Computed values

1. Li2BaP2 (I4/mmm, no. 139): PET-MAD-S 1.6 (machine-learned potential) (remark: without LO-TO splitting) top optical phonon 404 cm⁻¹
2. MoRu3Ge2 (P4/mmm, no. 123): DFT (PBEsol) (remark: without LO-TO splitting) top optical phonon 264 cm⁻¹
3. ordered Mg0.5Cd0.5Se (P-4m2, no. 115), +0.75% biaxial strain in the (100) plane: DFT (PBEsol) (remark: without LO-TO splitting) top optical phonon 307 cm⁻¹
4. SrAl2SnSi (I4mm, no. 107): PET-OMAD-S (machine-learned potential) (remark: doubtful: it relaxed to a cell whose proportions differ from the given one's by over 8%; without LO-TO splitting) top optical phonon 317 cm⁻¹
5. Te (P3_221, no. 154): PET-OMat-S+D3(BJ) (machine-learned potential) (remark: without LO-TO splitting) top optical phonon 167 cm⁻¹ [measured: Te (crystalline tellurium, P3121): highest zone-centre phonon = 142 cm⁻¹ (Raman scattering)]
6. Ag2CuIn (P4/mmm, no. 123): HSE06 hybrid DFT (remark: without LO-TO splitting) top optical phonon 160 cm⁻¹
7. HfZrBi (I4/mmm): DFT (PBEsol) (remark: without LO-TO splitting) top optical phonon 243 cm⁻¹
8. As2SSe2 (R-3m, no. 166), +1.5% biaxial strain in the (0001) plane: vdW-DF-cx (remark: without LO-TO splitting) top optical phonon 254 cm⁻¹
9. Mo3S5Te (P3m1, no. 156): GFN1-xTB (tight binding) (remark: doubtful: it relaxed to a cell whose proportions differ from the given one's by over 8%; without LO-TO splitting) top optical phonon 365 cm⁻¹
10. NbMo3 (Fm-3m, no. 225): rev-vdW-DF2 (remark: without LO-TO splitting) top optical phonon 244 cm⁻¹
11. Ba2Sb (I4/mmm), -1.5% uniaxial strain along [110], other dimensions held: DFT (PBEsol) (remark: without LO-TO splitting) top optical phonon 108 cm⁻¹
12. InAl3N2As2 (P3m1, no. 156): r2SCAN meta-GGA (remark: without LO-TO splitting) top optical phonon 703 cm⁻¹
13. NbMn4Cd (F-43m, no. 216), on the lattice of NbMn4In: MACE-MPA-0 (machine-learned potential) (remark: without LO-TO splitting) top optical phonon 207 cm⁻¹
14. W2NbAl (P4_2/mmc, no. 131): PET-OMAD-S (machine-learned potential) (remark: without LO-TO splitting) top optical phonon 332 cm⁻¹
15. LiZrSe2 (P-3m1, no. 164), +1.5% uniaxial strain along [0001]: HSEsol (remark: without LO-TO splitting) top optical phonon 322 cm⁻¹
16. Pt2CoAl3 (P4/mmm, no. 123), -0.75% uniaxial strain along [110]: PET-OMAD-S (machine-learned potential) (remark: without LO-TO splitting) top optical phonon 345 cm⁻¹
17. As4S5 (P2_1/m, no. 11), at 4 GPa: HSE06+D3(BJ) (remark: without LO-TO splitting) top optical phonon 417 cm⁻¹
18. CdAlSbSe (R3m, no. 160), -1% biaxial strain in the (0001) plane: CAM-B3LYP (remark: without LO-TO splitting) top optical phonon 349 cm⁻¹
19. Ti2Pt (I4/mmm, no. 139): DFT (PBEsol) (remark: without LO-TO splitting) top optical phonon 327 cm⁻¹
20. Cd2HgSTe2 (I-4m2, no. 119): DFT (PBEsol) (remark: without LO-TO splitting) top optical phonon 232 cm⁻¹
21. Ba4BiTe2Br (I4/mmm, no. 139), on the lattice of Sr4BiTe2Br: HSE06 hybrid DFT (remark: without LO-TO splitting) top optical phonon 141 cm⁻¹
22. TiWCoCu (Pmmm, no. 47), -1% uniaxial strain along [001]: HSE06 hybrid DFT (remark: without LO-TO splitting) top optical phonon 347 cm⁻¹
23. TiSiSb (P4/nmm): DFT (PBEsol) (remark: without LO-TO splitting) top optical phonon 331 cm⁻¹
24. 1T-SiTe2, +1.2% biaxial strain in the (0001) plane: rVV10 (remark: without LO-TO splitting) top optical phonon 272 cm⁻¹
25. Sr3W2O9 (R-3m, no. 166): PET-MAD-S 1.6+D3(BJ) (machine-learned potential) (remark: without LO-TO splitting) top optical phonon 884 cm⁻¹
26. HfPt2Au (I4/mmm), +1% biaxial strain in the (001) plane: DFT (PBEsol) (remark: without LO-TO splitting) top optical phonon 150 cm⁻¹
27. Zn2GeO4 (Imma, no. 74): DFT (PBEsol) (remark: without LO-TO splitting) top optical phonon 675 cm⁻¹ [measured: Zn2GeO4 (R-3): highest zone-centre phonon = 802 cm⁻¹ (micro-Raman)]
28. BaAg2As2 (P4/mmm): PET-MAD-S 1.6 (machine-learned potential) (remark: without LO-TO splitting) top optical phonon 150 cm⁻¹
29. NiO2 (P6_3mc, no. 186), +0.75% biaxial strain in the (0001) plane: HSE06+D3 (remark: without LO-TO splitting) top optical phonon 710 cm⁻¹
30. MgTiN2 (I4_1/amd, no. 141): DFT (PBEsol) (remark: without LO-TO splitting) top optical phonon 590 cm⁻¹
31. TiGaSi (Cmcm), +0.8% uniaxial strain along [010]: r2SCAN meta-GGA (remark: without LO-TO splitting) top optical phonon 403 cm⁻¹
32. Y4AsP2Te (Cmmm, no. 65), on the lattice of Sc4AsP2Te: HSE06 hybrid DFT (remark: without LO-TO splitting) top optical phonon 339 cm⁻¹